DFT (PBE) predicts that lanthanum aluminum oxide (space group I4/mcm, #140) has a calculated minimum direct band gap of 3.678 eV. When LaAlO3 (perovskite, R-3c) is measured, the band gap is 5.6 eV.
GFN1-xTB (tight binding) gives bismuth monotelluride (space group Fm3̄m, #225) (+1.5% biaxial strain in the (110) plane, other dimensions held) (remark: without LO-TO splitting) a maximum zone-center phonon frequency (no LO-TO splitting) of 152 cm^-1. When BiTe (P-3m1) is measured, the highest zone-centre phonon is 128 cm⁻¹ (film, Raman at room temperature).
DFT (PBEsol) predicts that fcc cobalt metal has an elastic stiffness constant C12 of 194.9 GPa, an elastic stiffness constant C44 of 164.1 GPa and a maximum local spin moment of 1.584 μ_B. Experimentally, it has a C12 of 160 GPa (298 K) and a C44 of 92 GPa (298 K). Experimentally, Co (cubic close-packed (fcc), nanocrystalline, Fm-3m) has an ordered moment of 1.8 μB (film, 21.6 nm, for Co, 300 K, SQUID magnetometry).
DFT (PBEsol) gives YGaN2 (space group P3m1) (remark: doubtful) a harmonic mean of the directional hole effective masses of 1.670 m_e.
rigid-ion Morse (force field) predicts that Zn₃Mg₄O₇ (space group R3̄m, #166) (R-3m order with 43% unlike pairs) has an elastic-constant Debye temperature TD of 711.4 K.
DFT (PBEsol) predicts that Rh₉Mo (space group P6̄m2, #187) has a cell length a of 2.702 angstrom, a unit-cell parameter c of 21.68 angstrom, a density of 12.38 g/cm^3 and a mean nearest-neighbour (NN) spacing of 2.658 angstrom.
DFT (PBEsol) gives L12 Ir₃Hf a density of states within about 0.2 eV of the Fermi energy of 0.719 states/eV per atom and an average Fermi velocity of 4.841 10⁵ m/s.
optB88-vdW gives TaWMoP3 (space group Amm2) a formation energy per atom of -0.62 eV atom⁻¹.
DFT (r2SCAN) predicts that manganese monosulfide (space group F4̄3m, #216) (at 2 GPa) has a total magnetic moment per atom of 2.45 μB per atom.
DFT (PBEsol) predicts that Ag₂Sr₂SiGe (space group Pmm2, #25) has a formation energy per atom of -0.40 eV atom⁻¹.
DFT (PBE) gives SrSc2SnO6 (space group R32) (at 12 GPa) a cell length a of 5.574 angstrom, a unit-cell parameter c of 13.63 angstrom, a density of 5.329 g/cm^3, a mean nearest-neighbour (NN) spacing of 2.025 angstrom, a shortest O–neighbor distance in the first coordination shell of 1.989 angstrom and a longest O–X distance (X = first-shell neighbor) of 2.154 angstrom.
DFT (PBEsol) gives Fe₄Ru₄La₃B₆ (space group Fmm2, #42) a cell length a of 5.297 angstrom, a b-axis length of 9.745 angstrom, a unit-cell parameter c of 16.80 angstrom, a density of 8.498 g/cm^3 and a mean nearest-neighbour (NN) spacing of 2.223 angstrom.